According to LDA, Sc6Sn2C (space group Fm-3m, #225) has a formation enthalpy of -0.7 eV atom⁻¹. At the GGA-PBEsol level, YInO3 (space group Pnma, #62) shows a volume per atom of 13 A^3/atom. Experiment gives YInO3 (P63cm) a volume of 13.86 Å³/atom (diffraction). At the GGA-PBEsol level, ordered Mg0.5Cd0.5Se (space group P-4m2, #115) (-1.5% (100) biaxial strain) shows a frequency of the lowest Γ-point optical mode (negative values denote imaginary frequencies) of 37.83 cm^-1. At the GGA-PBEsol level, CaInAlCl2F4 (space group C2) shows a bulk modulus B of 23 GPa. According to SG4, SrSi2-type BaSi2 (+1% (111) biaxial strain) has a total energy per atom referenced to zero strain of 1.979 meV atom⁻¹ and an average in-plane stress (tensile positive) of 1.325 GPa. According to vdW-DF, Mg2LaNbO6 (space group I4/m, #87) (remark: doubtful) has a direction-averaged hole mass m_h (harmonic mean) of 1.413 m0. At the HSE level, NbCr2C2N (space group Amm2, #38) shows a frequency of the lowest Γ-point optical mode (negative values denote imaginary frequencies) of 286.3 cm^-1. According to PET-OMAD-S (machine-learned potential), Al5P4As (space group I-4m2) (-2.4% uniaxial strain along [100]) has a total energy per atom referenced to zero strain of 4.424 meV atom⁻¹ and a stress along the uniaxial loading direction (positive for tension) of -2.793 GPa. According to r²SCAN, AgBSe2 (space group Cc, #9) has a lattice parameter a of 4.511 angstrom, a unit cell dimension b of 14.97 angstrom, a unit-cell edge length c of 5.925 angstrom, a density ρ of 4.927 g cm⁻³, an average nearest-neighbor distance of 2.108 angstrom and a lattice angle β of the conventional cell of 111.3 deg. According to r²SCAN, Tl2CdF4 (space group I4/mmm) has a density ρ of 7.478 g cm⁻³, an average nearest-neighbor distance of 2.319 angstrom, a lattice parameter a of 4.402 angstrom, a unit-cell edge length c of 13.69 angstrom and an average of the 6 shortest interatomic distances from the Cd site of 2.208 angstrom. According to PET-MAD-S 1.6 (machine-learned potential), MoNb2Al9 (space group Fmmm) has a modulus of rigidity (Hill average) of 94.15 GPa, a VRH-averaged elastic modulus E of 225.5 GPa, a Poisson's ratio (Voigt–Reuss–Hill average) of 0.197, a longitudinal sound velocity v_l (polycrystalline) of 7.292 km s⁻¹, an isotropic aggregate V_S of 4.478 km s⁻¹ and a Debye temperature derived from elastic moduli of 590.6 K. According to PET-MAD-S 1.6+D3(BJ) (machine-learned potential), 2H-SnS2 (space group P-3m1, #164) (shear strain of +1.5% between the [1-100] and [0001] directions) has a frequency of the lowest Γ-point optical mode (negative values denote imaginary frequencies) of 202.5 cm^-1, a directionally averaged lattice thermal conductivity κ_L at 300 K of 10.32 W/(m·K), a lattice thermal conductivity perpendicular to the c axis at 300 K of 14.61 W/(m·K), a c-axis component of the lattice thermal conductivity tensor at 300 K of 1.752 W/(m·K) and an isotopically pure lattice thermal conductivity κ_pure at 300 K, averaged over x, y and z of 10.55 W/(m·K). In experiments on SnS2 (P-3m1), the thermal conductivity is 3.45 W/(m K) (nanostructure, 16 nm, in the basal plane, 295 K, microfabricated thermoelectric measurement platform). According to AM05, TiNbWRu (space group Pmmm, #47) has a formation enthalpy of -0.3 eV atom⁻¹. At the GGA-PBEsol level, ZnSiAs2 (space group R3m, #160) (remark: without LO-TO splitting) shows a highest optical phonon frequency at Γ of 426 cm^-1. At the r²SCAN level, anti-CdI2-type Ti2O (space group P-3m1) (+3% shear strain between [11-20] and [1-100]) (remark: without LO-TO splitting) shows a highest optical phonon frequency at Γ of 503 cm^-1. According to PET-MAD-S 1.6+D3(BJ) (machine-learned potential), ordered GaAs0.2Sb0.8 (space group Cm, #8) (remark: without LO-TO splitting) has a highest optical phonon frequency at Γ of 248 cm^-1.